First-principles data

At the HSE06@PBE level, HgBe₃S₃Se (P3m1, no. 156) shows a theoretical direct band gap of 0.998 eV.

At the HSE06@PBE level, ordered Sn₀.₅Si₀.₅C (P-4m2, no. 115) (+1.5% equibiaxial strain in (110)) shows a theoretical direct band gap of 2.709 eV.

According to DFT (PBEsol), Sr₃Hf₂ZrO₉ (P4/mmm, no. 123) (+3% equibiaxial strain in (001)) has a theoretical direct band gap of 3.512 eV.

According to PBE0@PBE, Lu₂ZrN₂S₂ (P-6m2, no. 187) has a theoretical direct band gap of 3.031 eV.

Experimentally, InN (P63mc) has a band gap of 0.7 eV (photoluminescence). According to HSEsol, wurtzite InN (P63mc) has a theoretical direct band gap of 0.679 eV.

At the GW (G0W0@PBE) level, ordered Ge₀.₃₇₅Si₀.₆₂₅ (Cm, no. 8) (uniaxial strain ε = +3% along [100]) shows a theoretical direct band gap of 1.201 eV.

At the PBE0 level, Cs₆OBr₄ (R-3c, no. 167) (-1.5% equibiaxial strain in (10-10)) shows a theoretical direct band gap of 3.839 eV.

At the DFT (PBE) level, ordered Sc₀.₆₂₅In₀.₃₇₅N (Pmm2, no. 25) (uniaxial strain ε = +2.4% along [010]) shows a theoretical direct band gap of 0.978 eV.

According to HSE06@PBE, ordered Si₁.₅Ge₁.₅N₄ (Pm, no. 6) has a theoretical direct band gap of 4.664 eV.

According to HSE06@PBE, TaNbO₅ (P2₁/m, no. 11) has a theoretical direct band gap of 4.647 eV.

According to GW (G0W0@PBE), ordered Sc₀.₅In₀.₅N (P3m1, no. 156) has a theoretical direct band gap of 2.267 eV.

Measurements on unstrained ZnTe (cubic, F-43m) find a band gap of 2.28 eV (300 K, direct). At the GW (G0W0@PBE) level, ZnTe (+1% equibiaxial strain in (001)) shows a theoretical direct band gap of 1.847 eV.